cadmium zinc telluride (Cd₂ZnTe₃) in Imm2; PBEsol (remark: without LO-TO splitting); highest-frequency Γ mode without LO–TO splitting 176 cm⁻¹
MoReSe4, sheet, on the lattice of MoReS4; r²SCAN; electron work function 4.35 eV
beta-Zr₂N₂S, under 1.5 GPa pressure; PBEsol; volume 14.1 Å^3/atom; vs expt.: Zr2N2S (P63/mmc) at ambient pressure: volume 14.47 Å³/atom (diffraction)
indium scandium nitride (In₅ScN₆) in P31m, in the In₅AlN₆ lattice; r²SCAN; compression modulus 179 GPa
Ga₈P₃As₅ in P2, -0.75% [100] uniaxial strain; PBEsol; calculated direct gap Eg,dir 0.910 eV
Pb₂CO₃Br₂ in P4/mbm, under 2.5 GPa pressure; LAK; calculated direct gap Eg,dir 3.514 eV
normal spinel MnGa₂O₄; vdW-DF-cx; maximum site-projected spin moment 4.484 μ_B; vs expt.: ordered moment 3.6 μB (spinel, for Mn, Mn2+ on tetrahedral A sites, neutron diffraction)
Pt-Cu compound PtCu₃ in Pm3̄m, under 7.5 GPa pressure; revTPSS; volume 11.9 Å^3/atom
titanium niobium nitride (TiNb₂N₃) in Immm, -1% [001] uniaxial strain; PBE; maximum first-shell bond length around niobium 2.218 angstrom; average Poisson strain 0.322 %
Hf₃Zr₂C₄N in Cm, -1% biaxial strain parallel to (100); PET-OMat-S (machine-learned potential); volume 12.4 Å^3/atom
indium aluminum oxide (InAl₃O₆) in R3, +1.2% biaxial strain parallel to (0001); PBEsol; volume 9.6 Å^3/atom
TeI, two-dimensional structure, biaxial in-plane strain ε = -0.75%; PBE+D3; E_vac − E_CBM 4.31 eV
RuFeBr6, sheet, -1.6% biaxial strain in its plane; HSE06 (remark: doubtful: this k-mesh is coarse for a metal); electron work function 5.98 eV
CuBiO2 in P4mm; PBEsol; formation energy per atom -0.78 eV per atom
Nb₆As₅P in C2, +1% biaxial strain parallel to (001); PBEsol; energy relative to the unstrained structure 3.969 meV/atom; average in-plane stress (σxx + σyy)/2 (tensile > 0) 3.948 GPa
diamond cubic Si in Fd-3m; PBEsol; Poisson's ratio (Voigt–Reuss–Hill average) 0.230; empirical Vickers hardness estimate 9.337 GPa; aggregate compressional wave velocity VP 8.707 km s⁻¹; polycrystalline shear wave velocity 5.157 km s⁻¹; θD from the mean sound velocity 625.9 K; vs expt.: Poisson's ratio 0.23 (substrate), Vickers hardness 12 GPa, longitudinal speed of sound 8.43 km/s (approximate), transverse speed of sound 5420 m/s, or 5.42 km/s (average value), Debye temperature 636 K (diamond-type, calorimetric)
Sc2GaN3 in Immm; PET-OMat-S (machine-learned potential); lowest optical-branch frequency at the BZ center (negative for an imaginary mode) 54.87 cm⁻¹
CrVAs2Cl2 in P-6m2, +1% uniaxial strain along [11-20], other dimensions held; rev-vdW-DF2; calculated VBM–CBM gap 0.00 eV
indium aluminum phosphide (In₄AlP₅) in R3m; GFN1-xTB (tight binding); lowest optical-branch frequency at the BZ center (negative for an imaginary mode) 34.82 cm⁻¹
Ga₅P₂As₃ in I4̄m2, -0.8% biaxial strain parallel to (001); LDA; hole conductivity effective mass (directional harmonic mean) 0.138 m₀; energy relative to the unstrained structure 1.261 meV/atom; average in-plane stress (σxx + σyy)/2 (tensile > 0) -1.106 GPa
Pt2Si in I4/mmm, +3.6% uniaxial strain along [100], other dimensions held; PBEsol; DOS within ~0.2 eV of EF 0.290 states/eV per atom; average vF 9.186 10⁵ m/s; uniaxial stress σ (positive in tension) 10.52 GPa
lutetium bismuth aluminum oxide (LuBiAl₂O₆) in R3, +2.4% biaxial strain parallel to (0001); PBE; electron effective mass m* 0.46 m₀
lead cadmium sulfide (PbCd₂S₃) in P1; RPBE (remark: doubtful: the cells may differ in a second way, such as a distortion that only some of them made, so their differences needn't come from the stated change); volume 27.4 Å^3/atom
zinc tin lead oxide (Zn₆SnPbO₂) in Fm3̄m; PBE; volume 16.8 Å^3/atom